First-principles data

Compound & Space group & System & Method & Remark & Result & expt. \\
\hline
CrTaO4 & I41md & +3% biaxial strain in the (001) plane, other dimensions held & PBE & - & magnetic moment per atom 0.50 μB per atom & - \\
ordered InAs0.75P0.25 & P-43m & - & PBE & - & volume per atom 28.8 Å3/atom & - \\
MnFe2Pt2Ni7 & Pmmm & uniaxial strain ε = +2% along [001] & PBE & - & magnetic moment per atom 1.20 μB per atom & - \\
CuGaSeTe & P-3m1 & - & PBE+D3(BJ) & - & density of states within about 0.2 eV of the Fermi energy 0.610 states/eV per atom & - \\
Sc2GaBiO6 & Cm & - & SevenNet-0 (machine-learned potential) & - & formation enthalpy -2.48 eV atom⁻¹ & - \\
InGaSb2 & P3m1 & +3% uniaxial strain along [1-100] & PET-OMAD-S (machine-learned potential) & - & volume per atom 32.0 Å3/atom & - \\
MnPdNi2 & I4/mmm & - & PBE & - & density of states within about 0.2 eV of the Fermi energy 1.342 states/eV per atom; average Fermi velocity 2.046 10⁵ m/s; spin polarization near E_F -41.77 %; largest on-site spin moment 3.547 μ_B & - \\
GaBNP & P3m1 & - & PBE+D4 & without LO-TO splitting & highest phonon wavenumber at q = 0 (without LO–TO splitting) 879 cm^-1 & - \\
Co2Cu & I4/mmm & - & LDA & - & density of states within about 0.2 eV of the Fermi energy 1.401 states/eV per atom; average Fermi velocity 2.383 10⁵ m/s; spin polarization near E_F -77.28 %; largest on-site spin moment 1.594 μ_B & - \\
Ca2HgSb & Fm-3m & +3% biaxial strain in the (111) plane & PBEsol & - & density of states within about 0.2 eV of the Fermi energy 0.764 states/eV per atom; average Fermi velocity 5.546 10⁵ m/s; mean in-plane stress σ_∥ (positive = tensile) 2.015 GPa & - \\
iron diiodide & P4/mmm & lattice parameters set to CuI2 values & PBE+D3(BJ) & - & spin polarization near E_F -86.20 %; largest on-site spin moment 3.003 μ_B & unstrained FeI2 (P-3m1): ordered moment = 3.7 μB (for Fe) \\
B1 lithium hydride & - & - & GW (G₀W₀@PBE) & - & calculated direct band gap 4.814 eV & - \\
BaSnHf2O6 & P4/mmm & - & MACE-MPA-0 (machine-learned potential) & without LO-TO splitting & highest phonon wavenumber at q = 0 (without LO–TO splitting) 742 cm^-1 & - \\
CrTaS4 & P-6m2 & +4.5% (0001) biaxial strain & LDA & - & density of states within about 0.2 eV of the Fermi energy 0.617 states/eV per atom & - \\
Sr2TiMnO6 & Fm-3m & - & LDA & not the ground state; doubtful & CBM effective mass 0.53 mₑ & - \\
rock-salt silver monochloride & Fm-3m & (001) biaxial strain, ε_∥ = +1%, ε_⊥ = 0 & LDA & - & lowest zone-center optical phonon frequency (negative if imaginary) 116.6 cm^-1; mean electronic dielectric constant ε_∞ 5.779; zero-frequency electronic refractive index (directional average) 2.404; birefringence n_∥ − n_⊥ relative to the optic axis 0.017 & unstrained AgCl (Fm-3m): electronic permittivity = 4; unstrained AgCl (cubic, Fm-3m): refractive index = 2.071 (293 K) \\
La2RuMnO6 & Fm-3m & - & PET-OMat-S (machine-learned potential) & without LO-TO splitting & highest phonon wavenumber at q = 0 (without LO–TO splitting) 659 cm^-1 & - \\
ordered Si1.5Ge0.5C & P3m1 & - & PBE+D3(BJ) & - & volume per atom 12.8 Å3/atom & - \\
ordered PtGe0.5Si0.5 & Pmma & +2% (001) biaxial strain & PBEsol & doubtful & elastic strain energy 8.821 meV atom⁻¹ & - \\
rock-salt zirconium(III) nitride & - & - & RPBE & without LO-TO splitting & highest phonon wavenumber at q = 0 (without LO–TO splitting) 464 cm^-1 & - \\
CuBiCl4 & C2/m & - & LDA & doubtful: it relaxed to a cell whose proportions differ from the given one's by over 8% & volume per atom 22.2 Å3/atom & - \\
tetragonal scheelite NaO4I & - & -1.5% (001) biaxial strain & PET-OMAD-S+D3(BJ) (machine-learned potential) & - & elastic strain energy 1.561 meV atom⁻¹; mean in-plane stress σ_∥ (positive = tensile) -1.256 GPa & - \\
Mg2Cu3O5 & Imm2 & - & PBEsol & - & mass per unit volume 5.040 g/cc; mean nearest-neighbour distance 1.953 angstrom; lattice parameter a 3.604 angstrom; cell length b 17.78 angstrom; unit-cell edge length c 3.282 angstrom; Cu-site bond length averaged over the 4 nearest neighbours 1.944 angstrom & - \\
CsCl-type LaZn & Pm-3m & - & PBE & - & mass per unit volume 6.364 g/cc; mean nearest-neighbour distance 3.259 angstrom; lattice parameter a 3.763 angstrom; La-site bond length averaged over the 8 nearest neighbours 3.259 angstrom & a = 3.76 Å (diffraction) \\